Tl3Sb2AsTe6 (C2/m) was studied in r2SCAN+rVV10, where its average atomic basin volume of thallium from Bader analysis equals 31.1 Å3, its average atomic basin volume of antimony from Bader analysis equals 25.6 Å3, its average atomic basin volume of arsenic from Bader analysis equals 20.9 Å3 and its average atomic basin volume of tellurium from Bader analysis equals 36.9 Å3. C4H4N4O (P21/c, monoclinic) was studied in r2SCAN+rVV10, where its average volume per atom equals 10.7 Å³/atom. Experimentally, it has a volume of 11.82 Å³/atom (293 K, diffraction).